Simulation summary

half-Heusler LuPtBi in F-43m, no. 216 / r²SCAN / softest optical mode frequency at q = 0 (negative if unstable): 117.7 1/cm
cubic CrSi (chromium monosilicide) in P213, no. 198, (001) in-plane biaxial strain of +3% / PET-OMAD-S (machine-learned potential) / volume per atom: 12.1 Å3/atom [experiment: unstrained CrSi (P213): volume 12.33 Å³/atom (diffraction)]
orthorhombic BaSrTi2O6 (BST50) in Amm2, no. 38, (001) in-plane biaxial strain of +2% / PBEsol / calculated VBM–CBM gap: 1.97 eV [experiment: BaSrTi2O6 (alloy, Pm-3m): band gap 3.46 eV (film, optical absorption edge)]
trigonal Mo4SSe7 in P3m1, no. 156, (0001) in-plane biaxial strain of -0.5% / HSE06@PBE / calculated VBM–CBM gap: 1.04 eV
AuCuIn2Sn6 in C2 / revPBE (remark: doubtful) / D(E) averaged from about 0.2 eV below to about 0.2 eV above EF: 0.403 states/eV per atom
wurtzite aluminum nitride / GW (G0W0 from PBE) / calculated direct gap Eg,dir: 5.495 eV [experiment: band gap 6.02 eV (298 K, direct)]
orthorhombic NaLiB2F8 in Amm2, no. 38, (010) plane strained biaxially by +1%, remaining dimensions unchanged / HSE06@PBE / calculated VBM–CBM gap: 10.36 eV
ZrNbTa2Si4 in Pmmm / r²SCAN / D(E) averaged from about 0.2 eV below to about 0.2 eV above EF: 0.401 states/eV per atom
orthorhombic PbPd2O3 in Cmmm, no. 65, at 4 gigapascals / r²SCAN / D(E) averaged from about 0.2 eV below to about 0.2 eV above EF: 0.559 states/eV per atom
trigonal WPbS2Se2 in P3m1, no. 156 / rev-vdW-DF2 / volume per atom: 22.5 Å3/atom
monoclinic CoNiGeSi in Pm, no. 6 / PBE / enthalpy of formation: -0.38 eV per atom
cubic LuS (lutetium monosulfide) in F-43m, no. 216 / PBE+D3 / enthalpy of formation: -1.60 eV per atom [experiment: LuS (Fm-3m): formation enthalpy -416.6 kJ/mol (powder, 298 K, Knudsen effusion mass spectrometry with Gibbs-Duhem integration)]
orthorhombic Ti3SiO8 in Cmmm, no. 65, applied [010]–[100] shear of +2.4% / RPBE / E_strain: 0.995 meV/atom / σ_shear: 1.296 GPa
orthorhombic Mg2ZrO4 in Imma, no. 74, uniaxial strain ∥ [010]: +2% / PBEsol (remark: doubtful) / directionally averaged hole effective mass (harmonic mean): 1.299 m_e
CoAg2Cu5 in P3m1, -2.25% uniaxial strain along [1-100] / PBE / D(E) averaged from about 0.2 eV below to about 0.2 eV above EF: 0.490 states/eV per atom / spin polarization near the Fermi level: -35.95 % / highest spin magnetic moment among all atomic sites: 1.725 μB / E_strain: 2.988 meV/atom / uniaxial stress (+ tensile, − compressive): -2.955 GPa
monoclinic AlGaP2S8 in C2, no. 5 / MACE-MPA-0+D3(BJ) (machine-learned potential) / compression modulus: 33 GPa
hexagonal NbPI in P-6m2, no. 187 / PBE+D3(BJ) / density: 6.181 g/cm³ / average nearest-neighbor distance: 2.618 Å / length of lattice vector a: 3.620 Å / lattice constant c: 23.75 Å / mean distance between the iodine site and the 3 closest atoms: 2.840 Å
Heusler FeNi2Si in Fm-3m, no. 225 / LAK / net spin moment: 0.90 Bohr magnetons per atom
δ-gallium selenide in P63mc, no. 186 / PET-OMat-S+D3(BJ) (machine-learned potential) / volume per atom: 24.5 Å3/atom [experiment: volume 24.41 Å³/atom (diffraction)]
scheelite-type calcium molybdate / PBE / softest optical mode frequency at q = 0 (negative if unstable): 110.7 1/cm / relative permittivity εr (electronic contribution, averaged over directions): 3.877 / isotropically averaged refractive index n(λ → ∞): 1.969 / double refraction (ne − no): 0.005 [experiment: refractive index 1.974 (powellite, tetragonal, at 589 nm), size of the birefringence 0.011 (powellite, at 589 nm)]
tetragonal Na2TlAlCl6 in P4/mmm, no. 123 / PBEsol / enthalpy of formation: -1.22 eV per atom
tetragonal Ca3Cu2FeO6 in P4/mmm, no. 123, (001) in-plane biaxial strain of +1% / PBEsol / lattice strain perpendicular to the (001) planes: -0.435 %
cubic MgY4P4O in P-43m, no. 215 / HSE03 / calculated direct gap Eg,dir: 0.471 eV
orthorhombic Ge3Si5 in Amm2, no. 38, (100) in-plane biaxial strain of -1% / PBE / directionally averaged hole effective mass (harmonic mean): 0.172 m_e / E_strain: 2.474 meV/atom / average in-plane stress (tensile positive): -1.854 GPa
trigonal Cd2HgSeTe2 in P3m1, no. 156 / PET-OMat-S+D3(BJ) (machine-learned potential) / enthalpy of formation: -0.30 eV per atom
Li4NbCo3O8 in R-3m / PBEsol / highest spin magnetic moment among all atomic sites: 2.665 μB
O3-sodium cobalt oxide in R-3m, no. 166, uniaxial strain ∥ [0001]: -4.5% / LDA / volume per atom: 8.7 Å3/atom
tetragonal W7Nb in P-4m2, no. 115, under uniaxial strain of +1.6% in the [100] direction, other dimensions fixed / PBEsol / calculated VBM–CBM gap: 0.00 eV
hcp iron in P63/mmc, no. 194 / PET-MAD-S 1.6 (machine-learned potential) / volume per atom: 9.8 Å3/atom [experiment: Fe (Im-3m): volume 11.84 Å³/atom (diffraction)]
tetragonal ZrMoC2 in P4/mmm, no. 123, under uniaxial strain of +2.25% in the [001] direction, other dimensions fixed / PBEsol / calculated VBM–CBM gap: 0.00 eV
wurtzite cadmium telluride in P63mc, no. 186 / PBE / enthalpy of formation: -0.46 eV per atom [experiment: CdTe (F-43m): formation enthalpy -92.5 kJ/mol (single crystal, 298 K)]
hexagonal CdIn2SnO6 in P-6m2, no. 187 / LDA / volume per atom: 13.4 Å3/atom